Computed values

compound  space group  case  method  remark  result  expt.
tetragonal zinc tantalum nitride (ZnTa2N4)  I4_1/amd, no. 141  -  HSE06  -  calculated largest gap near EF 1.057 eV; calculated E_gap (HOMO-LUMO) 1.057 eV  -
monoclinic Ba2SbSnP  P2_1/m, no. 11  (010) facet, 4.6 Å film  PBEsol  -  E_vac − E_CBM 3.13 eV  -
WPt5Cu4  P4/mmm  (101) surface, 10.9 Å film  HSE06  -  electronic DOS in a window of about ±0.2 eV centered on the Fermi energy 0.434 states/eV per atom  -
huanzalaite (magnesium tungsten oxide)  -  Ir substituting for W, 1 in 8  PBEsol  doubtful: two programs disagree under PBEsol  max. atomic spin moment ms 1.124 Bohr magnetons  -
rhombohedral Ba4N2HBr  R-3m, no. 166  (11-20) facet, 6.0 Å film  TM  -  valence band maximum below the vacuum level 2.33 eV  -
tetragonal BiCa4Te2I  I4/mmm, no. 139  (100) facet, 6.3 Å film  r2SCAN  -  E_vac − E_CBM 2.60 eV  -
tetragonal intermetallic TiNi4Al5  P4/mmm, no. 123  -  r2SCAN  -  electronic DOS in a window of about ±0.4 eV centered on the Fermi energy 0.490 states/eV per atom  -
D019 Rh3Mo  P6_3/mmc, no. 194  -  PBEsol  -  electronic DOS in a window of about ±0.4 eV centered on the Fermi energy 0.790 states/eV per atom  -
LaTaO4  I41/a  (001) surface, 11.5 Å film  N12-SX  -  valence band maximum below the vacuum level 7.83 eV  -
hexagonal hafnium tungsten ruthenium carbide (HfWRuC)  P-6m2, no. 187  Re substituting for W, 1 in 8  WC  -  electronic DOS in a window of about ±0.4 eV centered on the Fermi energy 0.548 states/eV per atom  -
paraelectric alpha-dipotassium tetrabromozincate  -  -  HSE06  -  length of lattice vector a 7.442 Å; b-axis length 7.612 Å; cell length c 9.167 Å; cell angle beta (conventional cell) 108.2 deg  a = 7.215, c = 9.188 Å (X-ray diffraction, on the paper's own axes)
tetragonal yttrium copper silicide (YCuSi)  P4/nmm, no. 129  -  r2SCAN  -  electronic DOS in a window of about ±0.4 eV centered on the Fermi energy 0.337 states/eV per atom  -
Cd2Hg2SeTe3  P-4m2  Ga substituting for Hg, 1 in 8  r2SCAN-L  -  calculated E_gap (HOMO-LUMO) 0.000 eV  -
triclinic Zr3HfS6Se2  P1, no. 1  neutral S monovacancy (site 3 of 6), 24-atom cell, from the pure elements  vdW-DF-C09  doubtful: it includes the strain energy of another functional's geometry  defect formation enthalpy ΔHf 4.58 eV  -
monoclinic zinc cadmium mercury oxide (ZnCd3Hg2O6)  Cm, no. 8  -  r2SCAN  -  mean atomic volume 14.3 Å3/atom  -
tetragonal intermetallic Ti2NbIn  P4/mmm, no. 123  -  SCAN+rVV10  -  electronic DOS in a window of about ±0.4 eV centered on the Fermi energy 1.016 states/eV per atom  -
CaPdAl2Ge  Fmm2  -  HSE06  -  mean atomic volume 19.0 Å3/atom  -
hexagonal In3P2As  P6_3mc, no. 186  (10-10) facet, 7.3 Å film  mBEEF  doubtful: it includes the strain energy of another functional's geometry  surface formation energy 0.51 J m-2  -
SrRuP  P4/nmm  (100) surface, 10.0 Å film  r2SCAN+SOC  -  surface formation energy 1.21 J m-2  -
orthorhombic intermetallic La6AgIn5  Cmmm, no. 65  (100) facet, 8.2 Å film  r2SCAN  -  calculated band gap 0.00 eV  -
monoclinic zirconium titanium tin selenide (Zr2TiSn2Se10)  C2/m, no. 12  neutral Se monovacancy (next to 1 Ti and 2 Zr), 30-atom cell, from the pure elements  HSE06+D3(BJ)  doubtful: it includes the strain energy of another functional's geometry  defect formation enthalpy ΔHf 3.31 eV  -
orthorhombic intermetallic Pt4Sn  Imma, no. 74  (001) facet, 22.0 Å film  r2SCAN+SOC  -  electronic DOS in a window of about ±0.2 eV centered on the Fermi energy 0.694 states/eV per atom  -
triclinic InSb2Se  P-1, no. 2  (100) facet, 8.0 Å film  HSE06  doubtful: it includes the strain energy of another functional's geometry  surface formation energy 0.40 J m-2  -
CaVGe3  P63/mmc  (10-10) surface, 5.3 Å film  r2SCAN  -  average nearest-neighbor distance 2.654 Å; extent of the slab's atomic coordinates along the surface normal 4.244 Å; shortest interatomic contact 2.537 Å  -